Calculated properties

crystal & space group & case & method & result & experiment \\
\hline
AgZn2GaS4 & I-42m, tetragonal & - & AMSET without the carriers' screening of phonons (r²SCAN's bands fitted to HSE06's, with spin-orbit coupling) & Fröhlich scattering fraction for holes in the impurity-free crystal at 600 K 94 %; best-to-worst-axis S²σ ratio at 600 K from AMSET, at the hole concentration that maximises the best-axis S²σ 1.2; maximum p-type power factor along the best axis at 600 K from AMSET 11.6 μW/(cm K²); electrical conductivity σ computed with AMSET for 10¹⁹ cm⁻³ hole doping at 600 K 8 S/cm; AMSET-calculated mobility at 600 K for a hole concentration of 10¹⁹ cm⁻³ 5 cm² V⁻¹ s⁻¹ & - \\
La3BeCrS7 & P63 & (0001) surface & r2SCAN & E_surf 0.7 J m-2 & - \\
HfNb2Mo(331) slab & Fm-3m, cubic & - & r2SCAN & electron work function 3.9 eV & - \\
SrZnGe2 & Cmcm & - & r2SCAN & total magnetic moment per atom 0.0 Bohr magnetons per atom & - \\
SiAs4S7 & P-3m1, trigonal & - & Meep, on r²SCAN with the gap of HSE06 & 193 nm extinction ratio as a wire-grid polarizer 12.0 dB; WGP transmission T (λ = 193 nm) 27 % & - \\
ordered GeSe0.25S0.75 & P-1, triclinic & - & r²SCAN's bands fitted to HSE06's (with spin-orbit coupling) & band gap used in the calculation (HSE06 with spin-orbit coupling) 1.60 eV & - \\
Cu2Nb4O11 & Cc, monoclinic & - & r2SCAN & total magnetic moment per atom 0.0 Bohr magnetons per atom & - \\
MgHgTe2 & P-4m2 & - & Boltzmann equation in r²SCAN+rVV10 & proportion of κL due to wave-like phonon tunnelling at 300 K (Boltzmann equation, r2SCAN) 5.76 %; max/min LTC anisotropy at 300 K (DFT-r2SCAN + BTE) 1.48; κ_lat along the lowest-conductivity axis (T = 300 K, BTE, r²SCAN) 0.88 W/(m·K); r2SCAN BTE mode-averaged phonon linewidth normalized by frequency at 300 K 4.64 %; isotropically averaged lattice contribution to the thermal conductivity at 300 K (vdW-corrected r2SCAN) 1.16 W/(m·K) & - \\
Sr3Pd3Sn & Cmcm, orthorhombic & - & r²SCAN+rVV10 & density 6.42 g/cm³; energy relative to competing phases 47 meV per atom; energy of cohesion 3.91 eV atom⁻¹; D(EF) 0.51 per eV per atom & - \\
Co3Ir5 & C2/c, monoclinic & - & r2SCAN & modulus of elasticity in shear 137 GPa; E-modulus 356 GPa & - \\
Y3Ga5O12 & Ia-3d, cubic & - & HSE06 & calculated VBM–CBM gap 5.4 eV & optical gap = 5.5 eV (295 K, absorption onset) \\
HfGeVO6 & P2/c, monoclinic & - & r²SCAN+U & total magnetic moment per atom 0.0 Bohr magnetons per atom & - \\